Simulation summary

Task: estimate the rev-vdW-DF2 result for Hf₂SSe₃ [No. 156].
Answer: calculated electronic band gap 0.33 eV
Experimentally, Hf2SSe3 (alloy, P-3m1) has a band gap of 1.35 eV (300 K, optical absorption edge).

Task: estimate the PBEsol result for corundum-type Mg₄O₉Ta₂ [No. 165] (biaxial ε_∥ = +0.75%, (0001) plane).
Answer: conduction-band effective mass 1.01 m0

Task: estimate the HSE06 result for La2AgPb [Fm-3m].
Answer: calculated electronic band gap 0.00 eV

Q: What does LDA give for AuNi₂Ti [No. 123] (remark: doubtful: it includes the strain energy of another functional's geometry)?
A: The E_form is -0.30 eV atom⁻¹.

Task: estimate the r2SCAN result for MgVO3 [Cmcm] (-3% biaxial strain in the (010) plane, other dimensions held).
Answer: calculated electronic band gap 1.85 eV

Q: What does HSE06 give for CdKNaS₄Sn [No. 82] (+2.25% shear deformation between [100] and [001])?
A: The calculated direct gap E_g,dir is 3.101 eV, the directionally averaged hole effective mass (harmonic mean) is 0.974 m0, the E_strained − E_unstrained is -0.163 meV atom⁻¹ and the stress in shear is 0.327 GPa.

Q: What does RPA@PBEsol give for Sc2NiAg [P4/mmm] (remark: doubtful: it includes the strain energy of another functional's geometry)?
A: The E_form is -0.38 eV atom⁻¹.

Q: What does MACE-MPA-0 (machine-learned potential) give for Al₄AsBP₄ [No. 82]?
A: The E_form is -0.45 eV atom⁻¹.

Q: What does SevenNet-l3i5 (machine-learned potential) give for PdSb₃Sc₂ [No. 115] (biaxial ε_∥ = -0.75%, (001) plane) (remark: doubtful: it relaxed to a cell whose proportions differ from the given one's by over 8%)?
A: The volume is 22.4 Å³ per atom.

Q: What does HSE06 give for CuPt-ordered As₂GaIn [No. 160]?
A: The calculated direct gap E_g,dir is 0.480 eV and the median ħω of optical transitions is 4.220 eV.
Measurements on Ga0.5In0.5As (alloy, F-43m) find a band gap of 0.75 eV.

Task: estimate the r2SCAN result for BaHf₃O₉Pb₂ [No. 65].
Answer: conduction-band effective mass 0.58 m0

Q: What does HSE06 give for LaNa₂SSbTe₃ [No. 6]?
A: The calculated electronic band gap is 1.62 eV.

Task: estimate the evGW0@r²SCAN result for Cl₆CsInZn [No. 149].
Answer: calculated direct gap E_g,dir 6.946 eV

Task: estimate the PBEsol result for CaIrLaZn [No. 38].
Answer: B_0 63 GPa

Task: estimate the r²SCAN+D4 result for C₃₄H₂₄Se₂ [No. 15].
Answer: E_form 0.01 eV atom⁻¹

Q: What does PBEsol give for NiTlTe [C2/m]?
A: The E_form is -0.10 eV atom⁻¹.